DFT-HSE06 gives TiNbMoCo (F-43m) a c44 of 81.36 GPa, a largest local spin magnetic moment μ_spin of 1.737 μ_B, a Poisson's ratio (Voigt–Reuss–Hill average) of 0.286, a vL (polycrystal) of 6.074 km s⁻¹, a transverse wave speed cT in a polycrystalline solid of 3.326 km s⁻¹ and a Debye temperature from elastic constants of 445.5 K.
PET-OMAD-S (machine-learned potential) gives BaPtSe (P6_3/mmc, #194) a c44 of 28.82 GPa, a Poisson's ratio (Voigt–Reuss–Hill average) of 0.312, a vL (polycrystal) of 3.450 km s⁻¹, a transverse wave speed cT in a polycrystalline solid of 1.804 km s⁻¹ and a Debye temperature from elastic constants of 205.8 K.
SevenNet-0 (machine-learned potential) gives ordered SnSe0.2Te0.8 (R-3m, #166) a c44 of 37.37 GPa, a Poisson's ratio (Voigt–Reuss–Hill average) of 0.276, a vL (polycrystal) of 3.404 km s⁻¹, a transverse wave speed cT in a polycrystalline solid of 1.895 km s⁻¹ and a Debye temperature from elastic constants of 198.1 K.
PET-OMat-S (machine-learned potential) predicts that ScNbMn2 (P4/mmm, #123) has a c44 of 44.47 GPa, a Poisson's ratio (Voigt–Reuss–Hill average) of 0.270, a vL (polycrystal) of 5.067 km s⁻¹, a transverse wave speed cT in a polycrystalline solid of 2.846 km s⁻¹ and a Debye temperature from elastic constants of 379.5 K.
DFT-PBEsol gives In7PAs4Sb2 (R3m) a c44 of 21.44 GPa, a Poisson's ratio (Voigt–Reuss–Hill average) of 0.304, an empirically estimated Vickers hardness of 3.529 GPa, a vL (polycrystal) of 3.878 km s⁻¹, a transverse wave speed cT in a polycrystalline solid of 2.056 km s⁻¹ and a Debye temperature from elastic constants of 221.2 K.
PET-MAD-S 1.6 (machine-learned potential) gives CsRbLi2S2 (P4mm) a c44 of 12.91 GPa, a Poisson's ratio (Voigt–Reuss–Hill average) of 0.233, a vL (polycrystal) of 3.548 km s⁻¹, a transverse wave speed cT in a polycrystalline solid of 2.094 km s⁻¹ and a Debye temperature from elastic constants of 236.7 K.
MACE-MPA-0 (machine-learned potential) predicts that Mo2IrRh (P4/mmm, #123) has a c44 of 195.9 GPa, a Poisson's ratio (Voigt–Reuss–Hill average) of 0.266, a vL (polycrystal) of 6.305 km s⁻¹, a transverse wave speed cT in a polycrystalline solid of 3.560 km s⁻¹ and a Debye temperature from elastic constants of 479.4 K.
DFT-PBEsol gives ordered HgSe0.75Te0.25 (R3m, #160) a c44 of 12.09 GPa, a Poisson's ratio (Voigt–Reuss–Hill average) of 0.369, a vL (polycrystal) of 2.889 km s⁻¹, a transverse wave speed cT in a polycrystalline solid of 1.316 km s⁻¹ and a Debye temperature from elastic constants of 141.8 K.
PET-MAD-S 1.6+D3(BJ) (machine-learned potential) gives TlRhF6 (R-3) a c44 of 39.70 GPa, a Poisson's ratio (Voigt–Reuss–Hill average) of 0.301, a vL (polycrystal) of 3.567 km s⁻¹, a transverse wave speed cT in a polycrystalline solid of 1.903 km s⁻¹ and a Debye temperature from elastic constants of 268.1 K.
rVV10 gives Ge2BiSbSe5 (R3m, #160) a c44 of 7.89 GPa and a Poisson's ratio (Voigt–Reuss–Hill average) of 0.330.
EAM (force field) predicts that Ti2MoNi (P4/mmm, #123) has a c44 of 87.55 GPa, a Poisson's ratio (Voigt–Reuss–Hill average) of 0.312, a vL (polycrystal) of 5.720 km s⁻¹, a transverse wave speed cT in a polycrystalline solid of 2.990 km s⁻¹ and a Debye temperature from elastic constants of 399.5 K.
PET-MAD-S 1.6 (machine-learned potential) gives Cu2ZnTiS4 (I-42m) a c44 of 28.14 GPa, a Poisson's ratio (Voigt–Reuss–Hill average) of 0.382, a vL (polycrystal) of 5.221 km s⁻¹, a transverse wave speed cT in a polycrystalline solid of 2.284 km s⁻¹ and a Debye temperature from elastic constants of 288.6 K.
PET-MAD-S 1.6 (machine-learned potential) predicts that Y2CS (P63/mmc) has a c44 of 70.55 GPa, a Poisson's ratio (Voigt–Reuss–Hill average) of 0.205, a vL (polycrystal) of 6.440 km s⁻¹, a transverse wave speed cT in a polycrystalline solid of 3.924 km s⁻¹ and a Debye temperature from elastic constants of 481.0 K.
PET-OMAD-S (machine-learned potential) predicts that anti-NiAs-type NbN (at 2.5 gigapascals) has a c44 of 194.0 GPa, a Poisson's ratio (Voigt–Reuss–Hill average) of 0.259, a vL (polycrystal) of 7.931 km s⁻¹, a transverse wave speed cT in a polycrystalline solid of 4.526 km s⁻¹ and a Debye temperature from elastic constants of 686.9 K. In the lab, NbN (hexagonal epsilon-NbN, P63/mmc) at ambient pressure shows a Poisson's ratio of 0.272 (ceramic, 300 K, ultrasonic interferometry), a longitudinal speed of sound of 8.77 km/s (ceramic, 300 K, ultrasonic interferometry), a transverse speed of sound of 4.91 km/s (ceramic, 300 K, ultrasonic interferometry) and a Debye temperature of 738 K (ceramic, 300 K, from elastic constants, ultrasonic interferometry).
PET-OMat-S (machine-learned potential) gives ScInS2 (R3m, #160) a c44 of 17.96 GPa, a Poisson's ratio (Voigt–Reuss–Hill average) of 0.277, a vL (polycrystal) of 4.461 km s⁻¹, a transverse wave speed cT in a polycrystalline solid of 2.479 km s⁻¹ and a Debye temperature from elastic constants of 289.4 K.
MACE-MPA-0 (machine-learned potential) predicts that Rh3IrAl4 (P4/mmm, #123) has a c44 of 121.3 GPa, a Poisson's ratio (Voigt–Reuss–Hill average) of 0.290, a vL (polycrystal) of 6.189 km s⁻¹, a transverse wave speed cT in a polycrystalline solid of 3.368 km s⁻¹ and a Debye temperature from elastic constants of 469.3 K.
SevenNet-l3i5 (machine-learned potential) predicts that Rb2NaZrOF5 (I4mm, #107) has a c44 of 21.02 GPa, a Poisson's ratio (Voigt–Reuss–Hill average) of 0.265, a vL (polycrystal) of 4.023 km s⁻¹, a transverse wave speed cT in a polycrystalline solid of 2.276 km s⁻¹ and a Debye temperature from elastic constants of 289.7 K.
PET-OMat-S (machine-learned potential) predicts that In2CO (P-4m2) has a c44 of 65.72 GPa, a Poisson's ratio (Voigt–Reuss–Hill average) of 0.286, a vL (polycrystal) of 4.999 km s⁻¹, a transverse wave speed cT in a polycrystalline solid of 2.737 km s⁻¹ and a Debye temperature from elastic constants of 354.8 K.
MACE-MPA-0 (machine-learned potential) predicts that Mg2V4CN (P-3m1) has a c44 of 51.76 GPa, a Poisson's ratio (Voigt–Reuss–Hill average) of 0.294, a vL (polycrystal) of 6.620 km s⁻¹, a transverse wave speed cT in a polycrystalline solid of 3.576 km s⁻¹ and a Debye temperature from elastic constants of 505.9 K.
PET-OMAD-S (machine-learned potential) predicts that Sc2C (R-3m) has a c44 of 11.39 GPa, a Poisson's ratio (Voigt–Reuss–Hill average) of 0.308, a vL (polycrystal) of 5.748 km s⁻¹, a transverse wave speed cT in a polycrystalline solid of 3.026 km s⁻¹ and a Debye temperature from elastic constants of 390.1 K.
DFT-r2SCAN gives tetragonal PdO (P4_2/mmc, #131) a c44 of 26.49 GPa, a Poisson's ratio (Voigt–Reuss–Hill average) of 0.406, a vL (polycrystal) of 5.320 km s⁻¹, a transverse wave speed cT in a polycrystalline solid of 2.120 km s⁻¹ and a Debye temperature from elastic constants of 307.8 K.
PET-OMAD-S (machine-learned potential) predicts that In5P4Sb (I-4m2) has a c44 of 35.79 GPa, a Poisson's ratio (Voigt–Reuss–Hill average) of 0.304, an empirically estimated Vickers hardness of 4.033 GPa, a vL (polycrystal) of 4.342 km s⁻¹, a transverse wave speed cT in a polycrystalline solid of 2.304 km s⁻¹ and a Debye temperature from elastic constants of 255.4 K.
PET-OMat-S (machine-learned potential) gives LiZnP (P6_3mc, #186) a c44 of 40.42 GPa, a Poisson's ratio (Voigt–Reuss–Hill average) of 0.210, a vL (polycrystal) of 5.481 km s⁻¹, a transverse wave speed cT in a polycrystalline solid of 3.319 km s⁻¹ and a Debye temperature from elastic constants of 439.5 K.
SevenNet-0 (machine-learned potential) predicts that Nb4CuGaC2 (P-6m2, #187) has a c44 of 62.47 GPa, a Poisson's ratio (Voigt–Reuss–Hill average) of 0.344, a vL (polycrystal) of 5.359 km s⁻¹, a transverse wave speed cT in a polycrystalline solid of 2.615 km s⁻¹ and a Debye temperature from elastic constants of 359.1 K.
PET-MAD-S 1.6 (machine-learned potential) gives Lu2GaTe (R-3m, #166) a c44 of 50.31 GPa, a Poisson's ratio (Voigt–Reuss–Hill average) of 0.319, a vL (polycrystal) of 3.224 km s⁻¹, a transverse wave speed cT in a polycrystalline solid of 1.664 km s⁻¹ and a Debye temperature from elastic constants of 187.2 K.
PET-OMat-S (machine-learned potential) predicts that WTi2C2Si (P6_3/mmc, #194) has a c44 of 142.3 GPa, a Poisson's ratio (Voigt–Reuss–Hill average) of 0.255, a vL (polycrystal) of 6.964 km s⁻¹, a transverse wave speed cT in a polycrystalline solid of 3.994 km s⁻¹ and a Debye temperature from elastic constants of 575.3 K.
SevenNet-0 (machine-learned potential) predicts that Sc3NiAl5 (P-62m) has a c44 of 44.33 GPa, a Poisson's ratio (Voigt–Reuss–Hill average) of 0.330, a vL (polycrystal) of 6.368 km s⁻¹, a transverse wave speed cT in a polycrystalline solid of 3.209 km s⁻¹ and a Debye temperature from elastic constants of 411.2 K.
PET-OMAD-S (machine-learned potential) gives Ba2AuP (R3m) a c44 of 16.55 GPa, a Poisson's ratio (Voigt–Reuss–Hill average) of 0.311, a vL (polycrystal) of 2.719 km s⁻¹, a transverse wave speed cT in a polycrystalline solid of 1.424 km s⁻¹ and a Debye temperature from elastic constants of 144.8 K.
PET-OMat-S (machine-learned potential) gives MgV2Rh3 (P4/mmm, #123) a c44 of 87.17 GPa, a Poisson's ratio (Voigt–Reuss–Hill average) of 0.299, a vL (polycrystal) of 5.411 km s⁻¹, a transverse wave speed cT in a polycrystalline solid of 2.896 km s⁻¹ and a Debye temperature from elastic constants of 396.5 K.
PET-OMat-S (machine-learned potential) predicts that Pt3Ni2Cu (P4/mmm, #123) has a c44 of 96.31 GPa, a Poisson's ratio (Voigt–Reuss–Hill average) of 0.334, a vL (polycrystal) of 4.391 km s⁻¹, a transverse wave speed cT in a polycrystalline solid of 2.193 km s⁻¹ and a Debye temperature from elastic constants of 307.8 K.
PET-OMat-S (machine-learned potential) predicts that Mg2NbRh4In (P4/mmm, #123) has a c44 of 80.70 GPa, a Poisson's ratio (Voigt–Reuss–Hill average) of 0.318, a vL (polycrystal) of 5.181 km s⁻¹, a transverse wave speed cT in a polycrystalline solid of 2.677 km s⁻¹ and a Debye temperature from elastic constants of 355.4 K.
PET-OMat-S (machine-learned potential) predicts that TiIrAs (P-62m) has a c44 of 51.63 GPa, a Poisson's ratio (Voigt–Reuss–Hill average) of 0.355, a vL (polycrystal) of 4.851 km s⁻¹, a transverse wave speed cT in a polycrystalline solid of 2.301 km s⁻¹ and a Debye temperature from elastic constants of 308.7 K.